| Crystal | Space group | Case | Functional | Result | measured |
|---|---|---|---|---|---|
| orthorhombic Bi2MnO8Pt | Cmmm, No. 65 | - | optPBE-vdW | N(E) within ~0.4 eV of EF 0.331 states/eV per atom; near-EF spin polarization 2.37 %; maximum site-projected spin moment 2.669 Bohr magnetons | - |
| cubic AlMg3Pd4 | Im-3m, No. 229 | - | AM05 | N(E) within ~0.4 eV of EF 0.366 states/eV per atom | - |
| monoclinic AuMg8Pd2Pt4Zn | P2/m, No. 10 | - | DFT-LDA | N(E) within ~0.4 eV of EF 0.345 states/eV per atom | - |
| monoclinic Ba3Ge3Pb2SbSr3 | C2, No. 5 | (010)-plane biaxial strain: -2% | DFT (PBEsol) | N(E) within ~0.4 eV of EF 0.536 states/eV per atom; E_strain 6.495 meV per atom; mean in-plane normal stress in the tension-positive convention -1.605 GPa | - |
| triclinic Ni3Pd8Pt | P1, No. 1 | - | DFT (PBEsol) | N(E) within ~0.4 eV of EF 1.598 states/eV per atom; near-EF spin polarization -42.36 %; maximum site-projected spin moment 0.937 Bohr magnetons | - |
| trigonal Mg2Pb3S6Sn | P3m1, No. 156 | - | TM | N(E) within ~0.4 eV of EF 0.051 states/eV per atom | - |
| tetragonal In3MnNi2 | P4/mmm, No. 123 | - | HSE06 hybrid DFT | N(E) within ~0.4 eV of EF 0.296 states/eV per atom; maximum site-projected spin moment 4.382 Bohr magnetons | - |
| orthorhombic MgO4Ti2 | Cmcm, No. 63 | (001)-plane biaxial strain: +3% | GFN1-xTB (tight binding) | N(E) within ~0.4 eV of EF 1.029 states/eV per atom; E_strain 11.17 meV per atom; mean in-plane normal stress in the tension-positive convention 6.380 GPa | - |
| monoclinic NpSi2 | C2/c, No. 15 | - | WC | N(E) within ~0.4 eV of EF 1.782 states/eV per atom; maximum site-projected spin moment 3.345 Bohr magnetons | - |
| CoNiAs | Pnma | - | HSE06 hybrid DFT | N(E) within ~0.4 eV of EF 0.255 states/eV per atom | - |
| tetragonal FeNi9Zr2 | P4/mmm, No. 123 | - | HSE06 hybrid DFT | N(E) within ~0.4 eV of EF 0.207 states/eV per atom; near-EF spin polarization -11.27 %; maximum site-projected spin moment 3.610 Bohr magnetons | - |
| NbSn2 | Fddd | - | optB88-vdW | N(E) within ~0.4 eV of EF 0.544 states/eV per atom | - |
| orthorhombic Re2U | - | (001)-plane biaxial strain: +3% | HSE12s | N(E) within ~0.4 eV of EF 0.810 states/eV per atom | - |
| GePb8C3 | P3m1 | +0.5% biaxial strain in the (0001) plane | LAK | N(E) within ~0.4 eV of EF 0.391 states/eV per atom | - |
| cubic MoNbTaW | P-43m, No. 215 | - | r2SCAN meta-GGA | N(E) within ~0.4 eV of EF 0.707 states/eV per atom; configurational energy (F-43m ordering taken as zero) -2.339 meV per atom | - |
| monoclinic Ga2Hf7O6 | C2/m, No. 12 | - | r2SCAN meta-GGA | N(E) within ~0.4 eV of EF 0.251 states/eV per atom | - |
| monoclinic MnRu5Sn6 | C2/m, No. 12 | - | r2SCAN meta-GGA | N(E) within ~0.4 eV of EF 0.620 states/eV per atom; near-EF spin polarization -21.10 %; VRH shear modulus G 65.85 GPa; Hill Young's modulus EH 170.8 GPa; maximum site-projected spin moment 3.772 Bohr magnetons; polycrystalline Poisson's ratio ν (Hill average) 0.297 | - |
| orthorhombic Bi2O8TaY | Cmmm, No. 65 | - | OFR2 | N(E) within ~0.4 eV of EF 0.215 states/eV per atom | - |
| trigonal Se2V | P-3m1, No. 164 | spins antiparallel between neighbouring (10-11) planes | vdW-DF-C09 | N(E) within ~0.4 eV of EF 0.689 states/eV per atom; maximum site-projected spin moment 0.000 Bohr magnetons | - |
| monoclinic HfSe2Te6Zr3 | P2/m, No. 10 | (010)-plane biaxial strain: +2.4% | rev-vdW-DF2 | N(E) within ~0.4 eV of EF 0.297 states/eV per atom; E_strain 5.934 meV per atom; mean in-plane normal stress in the tension-positive convention 1.271 GPa | - |
| rhombohedral CoIrZr2 | R-3m, No. 166 | shear strain of +2.25% between the [110] and [001] directions | r2SCAN meta-GGA | N(E) within ~0.4 eV of EF 0.494 states/eV per atom; maximum site-projected spin moment 1.602 Bohr magnetons | - |
| Zr3VSb2As2 | P-6m2 | - | r2SCAN meta-GGA | N(E) within ~0.4 eV of EF 0.505 states/eV per atom; near-EF spin polarization 17.62 %; maximum site-projected spin moment 1.971 Bohr magnetons | - |
| rhombohedral Mg2S5Se2Sn5 | R3m, No. 160 | - | AM05 | N(E) within ~0.4 eV of EF 0.068 states/eV per atom | - |
| Sr2Mg2ZnGa3Si4 | Cm | - | r2SCAN meta-GGA | N(E) within ~0.4 eV of EF 0.212 states/eV per atom | - |
| NbW3Ni4Ge4 | Pm | +1.5% biaxial strain in the (001) plane, other dimensions held | r2SCAN meta-GGA | N(E) within ~0.4 eV of EF 0.441 states/eV per atom; E_strain 9.326 meV per atom; mean in-plane normal stress in the tension-positive convention 7.014 GPa | - |
| tetragonal HfMg4Sc6Zr | I4/mmm, No. 139 | (001)-plane biaxial strain: +2% | rev-vdW-DF2 | N(E) within ~0.4 eV of EF 1.134 states/eV per atom | - |
| Mn3Pt | P-4m2 | +4.5% biaxial strain in the (100) plane, other dimensions held | r2SCAN meta-GGA | N(E) within ~0.4 eV of EF 0.557 states/eV per atom; maximum site-projected spin moment 3.626 Bohr magnetons | unstrained Mn3Pt (Pm-3m): ordered moment = 3 μB (for Mn, 77 K, neutron powder diffraction) |
| NbMo3Se7Te | P3m1 | - | LDA+SOC | N(E) within ~0.4 eV of EF 0.274 states/eV per atom | - |
| trigonal MgMn8Ta3 | P3m1, No. 156 | same cell size and shape as Ta3Mn8Zn | GAM | N(E) within ~0.4 eV of EF 1.040 states/eV per atom; near-EF spin polarization 25.67 %; maximum site-projected spin moment 1.744 Bohr magnetons | - |
| orthorhombic Cu2S4SnZn | Ama2, No. 40 | uniaxially strained by +1.6% along [100] | DFT (PBEsol) | N(E) within ~0.4 eV of EF 0.302 states/eV per atom; E_strain 0.954 meV per atom; uniaxial stress (tension positive) 0.949 GPa | - |
| monoclinic Au8Zn3 | C2/m, No. 12 | - | DFT (PBEsol) | N(E) within ~0.4 eV of EF 0.259 states/eV per atom | - |
| triclinic ordered Hf2.5Zr0.5Se4 | P1, No. 1 | - | r2SCAN meta-GGA | N(E) within ~0.4 eV of EF 0.444 states/eV per atom | - |